First-principles data

| formula | space group | system | functional | remark | atomic volume [Å3/atom] | experiment |
|---|---|---|---|---|---|---|
| trigonal Ru<sub>2</sub>IrCo intermetallic | P3m1 | (0001) biaxial strain, ε = -1% | PBE | - | 13.2 | - |
| NaLaZr2O6 | I-42m | +1.5% biaxial strain in the (001) plane | PBE | - | 14.1 | - |
| SbTaN2O | Fmmm | - | PBEsol | - | 12.9 | - |
| tetragonal barium lead aluminum telluride BaPbAl<sub>4</sub>Te<sub>8</sub> | P422 | (001) biaxial strain, ε = -1.5% | SevenNet-l3i5 (machine-learned potential) | - | 34.1 | - |
| hexagonal magnesium aluminum antimonide Mg<sub>14</sub>AlSb | P-6m2 | (10-10) biaxial strain, ε = -2.4% | BLYP | - | 22.6 | - |
| monoclinic In<sub>2</sub>SiGeO<sub>7</sub> | Cm | +0.8% [001] uniaxial strain | PBEsol | - | 12.5 | - |
| Ca3Zr2S4Te3 | I4mm | - | MACE-MPA-0 (machine-learned potential) | - | 29.6 | - |
| Ga2NP | P-6m2 | - | rev-vdW-DF2 | - | 20.3 | - |
| orthorhombic tantalum rhenium molybdenum phosphide TaReMo<sub>2</sub>P<sub>4</sub> | Pmm2 | - | PBE | - | 14.8 | - |
| cubic BaSrHf2O6 | #225 | - | r2SCAN | - | 14.1 | - |
| rhombohedral scandium aluminum nitride Sc<sub>5</sub>Al<sub>2</sub>N<sub>7</sub> | R-3m | (0001) biaxial strain, ε = +1.5% | PBE | - | 10.9 | - |
| bcc tantalum | - | (110) biaxial strain, ε = +4.5% | r2SCAN | - | 18.8 | unstrained Ta (Im-3m): volume 18.06 Å³/atom (diffraction) |
| tetragonal Co<sub>2</sub>SiGe | P4/mmm | - | LDA | - | 10.9 | - |
| cubic lithium | Fm-3m | (111) biaxial strain, ε = +2% | PW91 | - | 21.0 | unstrained Li (Fm-3m): volume 21.35 Å³/atom (diffraction) |
| Mo3ReS8 | #187 | at 6 GPa | GFN1-xTB (tight binding) | doubtful: it relaxed to a cell whose proportions differ from the given one's by over 8% | 16.2 | - |
| cubic cobalt | Im-3m | - | AM05 | - | 10.5 | Co (Fm-3m): volume 11.13 Å³/atom (diffraction) |
| hexagonal Ni<sub>2</sub>Cu<sub>3</sub>Al<sub>3</sub> intermetallic | P-6m2 | - | MACE-MPA-0 (machine-learned potential) | - | 13.2 | - |
| hexagonal hafnium tin nitride Hf<sub>3</sub>Sn<sub>3</sub>N<sub>8</sub> | P-6 | - | PBE | - | 17.2 | - |
| tetragonal tungsten tin oxide WSnO<sub>4</sub> | P4/mmm | - | PET-OMAD-S (machine-learned potential) | - | 10.5 | WSnO4 (Pnna): volume 13.65 Å³/atom (diffraction) |
| tetragonal niobium molybdenum oxide Nb<sub>2</sub>MoO<sub>6</sub> | P4<sub>2</sub>/mnm | -0.75% [001] uniaxial strain | PET-OMat-S (machine-learned potential) | doubtful: it relaxed to a cell whose proportions differ from the given one's by over 8% | 12.5 | - |
| HfSiN2 | P4/mmm | - | WC | - | 11.0 | - |
| GeSi3 | P-4m2 | - | PET-OMat-S (machine-learned potential) | - | 21.1 | - |
| trigonal Ga<sub>3</sub>Al<sub>3</sub>N<sub>5</sub>P | P3m1 | - | PBE | - | 12.5 | - |
| orthorhombic Al<sub>3</sub>AsSb<sub>2</sub> | Imm2 | (001) biaxial strain, ε = -2% | PBE | - | 27.3 | - |